DFT results

Crystal; Symmetry; Functional; Cell volume per atom [Å^3/atom]; expt.
ScSe; P-6m2; SOGGA; 19.7; ScSe (Fm-3m): volume 20.09 Å³/atom (diffraction)
SiP (silicon phosphide); No. 160; rVV10; 21.0; SiP (Cmc21): volume 20.64 Å³/atom (293 K, diffraction)
LaCuAl2Ga; I4mm; PBEsol+D3(BJ); 18.3; -
Ba4PoTe3; No. 221; r²SCAN; 44.7; -